At the TM level, Ir$_9$Ti$_2$Sc (P4/mmm) shows a mean density of states in a window of roughly ±0.4 eV centred on E$_F$ of 0.839 states/eV per atom.
At the r2SCAN+rVV10 level, a neutral Te vacancy defect (VTe) in PtSnS$_3$Te (P3m1) (supercell of 24 atoms) shows a mean density of states in a window of roughly ±0.4 eV centred on E$_F$ of 0.279 states/eV per atom.
At the DFT (PBEsol) level, Cu$_6$LaSi$_2$ (P4/mmm) shows an elastic stiffness constant C$_{33}$ of 203.2 GPa, an elastic stiffness constant C$_{44}$ of 83.84 GPa and a Poisson's ratio (Hill) of 0.290.
At the r2SCAN+D3(BJ) level, a sheet of MgTe (R-3m) (3 layers) shows a theoretical direct band gap of 3.179 eV. In experiments on bulk MgTe (F-43m), the band gap is 3.5 eV (quoted in the Experimental column of Table 1).
According to r2SCAN meta-GGA, In$_2$AuBaSi (Fmm2) has a lattice parameter a of 6.604 Å, a cell parameter along the b axis of 6.608 Å, a unit cell dimension c of 11.57 Å, a mass density of 7.785 g cm⁻³, a mean nearest-neighbour (NN) spacing of 2.821 Å and a nearest-neighbor distance averaged over Si atoms of 2.463 Å.
According to DFT (PBEsol), a neutral Pt-on-P antisite (4-fold site) in Ca2MgPt7P3 (I-4m2) (26-atom cell, from the pure elements) has an E$_f$ of 3.13 eV.
At the DFT-LDA level, Cd$_9$YCe$_2$ (Immm) (remark: doubtful: it includes the strain energy of another functional's geometry) shows an E$_f$ of -0.23 eV per atom.
According to DFT (PBEsol), a (100)-oriented surface of Ga$_2$PtIrBa (P4/nmm) (d$_{slab}$ = 10.9 Å) has a WF of 3.56 eV.